Within MACE-MPA-0 (machine-learned potential), ordered Mg₀.₂₅Zn₀.₇₅S in Pm, #6 is found to have a formation energy from the elements of -1.0 eV per atom.

MgCdSTe in Pmm2, #25 (biaxial ε_∥ = -0.75%, (100) plane) was studied in r2SCAN, where its total energy per atom referenced to zero strain equals 0.777 meV atom⁻¹ and its average in-plane normal stress (+ tensile, − compressive) equals -0.576 GPa.

Within HSE06, Lu₂BaO₄ in Cmcm, #63 is found to have a cell volume per atom of 15 Å3/atom.

Within optB88-vdW, LiScCl4 in P2/m is found to have a minimum optical phonon frequency ω_min at the Γ point (imaginary modes negative) of 93.67 cm^-1.

MnTi₃Ta₂ in R3̄m, #166 was studied in WC, where its theoretical bandgap energy equals 0.0 eV.

Within HSE06, orthorhombic tridymite (silica) in C222₁, #20 (+1.6% strain applied along the [100] axis) is found to have a theoretical direct band gap of 7.351 eV, a total energy per atom referenced to zero strain of 0.714 meV atom⁻¹ and a tension-positive uniaxial stress of 0.914 GPa. When unstrained SiO2 (P42/mnm) is measured, the optical gap is 8.75 eV (single crystal, 290 K, optical absorption threshold).

TiV2Mn3 in P4/mmm was studied in PET-OMat-S (machine-learned potential), where its VRH shear modulus G equals 91.46 GPa, its Young's modulus (Voigt–Reuss–Hill average) equals 238.0 GPa, its single-crystal elastic constant C11 equals 388.3 GPa, its single-crystal elastic constant C12 equals 107.2 GPa, its single-crystal elastic constant C13 equals 105.5 GPa and its single-crystal elastic constant C33 equals 382.1 GPa.

In₂Ir₃CoZr₂ in C222, #21 (+3% biaxial strain in (010), no Poisson relaxation) was studied in mBEEF, where its near-Fermi-level density of states (DOS, window half-width ≈ 0.2 eV) equals 0.345 states/eV per atom.

Pb6SSe5 in C2/m was studied in TPSS (remark: doubtful), where its reciprocal of the direction-averaged inverse hole effective mass equals 0.129 m₀.

Within HSE06, ScAl2N3 in P-6m2 (-0.75% uniaxial strain along [1-100]) is found to have a theoretical direct band gap of 3.737 eV, a total energy per atom referenced to zero strain of 0.364 meV atom⁻¹ and a tension-positive uniaxial stress of -1.289 GPa.

Within r2SCAN, Ti₃HfSi₂C₆ in P3m1, #156 is found to have a formation energy from the elements of -0.3 eV per atom.

Within WC, Pd₃TaTi₄ in P4/mmm, #123 is found to have a near-Fermi-level density of states (DOS, window half-width ≈ 0.2 eV) of 1.157 states/eV per atom.

Y₃LaBa₃O₉ in R3, #146 was studied in MGGAC, where its electron effective mass equals 0.53 m₀.

Within PBEsol, Sn₂Sc₂O₇ in C2/m, #12 is found to have an ε_∞ (isotropic average) of 4.027 and an orientationally averaged refractive index in the long-wavelength limit of 2.007.

Within PBEsol, SnAg₂Ni₂Sb in P4mm, #99 (remark: doubtful) is found to have a near-Fermi-level density of states (DOS, window half-width ≈ 0.2 eV) of 0.443 states/eV per atom.

Within PET-OMat-S (machine-learned potential), Ta4Pd5Au in Cmmm is found to have a formation energy from the elements of -0.3 eV per atom.